Calculated properties

In$_{2}$Te$_{3}$, sheet by r2SCAN+SOC (remark: doubtful) -> density of states within about 0.2 eV of the Fermi energy 0.308 states/eV per atom
rhombohedral Hf$_{2}$Zr$_{2}$Ti$_{3}$N$_{7}$ (R3m), (0001) plane strained biaxially by +1.5%, remaining dimensions unchanged by DFT (LDA) -> density of states within about 0.4 eV of the Fermi energy 0.359 states/eV per atom, mean biaxial stress (tension positive) 9.480 GPa
LiIr (P-6m2) by SCAN (remark: doubtful) -> density of states within about 0.2 eV of the Fermi energy 0.503 states/eV per atom
cubic VN (Fm$\bar{3}$m) by DFT (LDA) -> atomic volume 8 Å3/atom; vs observed: volume 8.82 Å³/atom (293 K, diffraction)
BaSr2Hf3O9 (Cmmm) by MACE-MPA-0 (machine-learned potential) -> incompressibility 162 GPa
GaP, keeping the InP lattice by DFT (r2SCAN) -> isotropic shear modulus μ (Hill approximation) 37.84 GPa, Hill-averaged Young's modulus 71.94 GPa, elastic stiffness c11 69.48 GPa, elastic stiffness c12 -2.00 GPa, elastic stiffness c44 39.30 GPa; vs observed: unstrained GaP (zincblende, F-43m): shear modulus 58 GPa (isotropic polycrystal average), Young's modulus 142.9 GPa (isotropic polycrystal average)
Mg3Zn5S4Se4 (Pm), -0.75% uniaxial strain along [010] by PBE+D3 -> m$_{h}$* (harmonic average over directions) 0.398 m_e
rhombohedral ordered InP$_{0.8}$As$_{0.2}$ (R3m), +1.5% (0001) biaxial strain by MACE-MPA-0 (machine-learned potential) -> total energy per atom referenced to zero strain 4.731 meV/atom, mean biaxial stress (tension positive) 1.819 GPa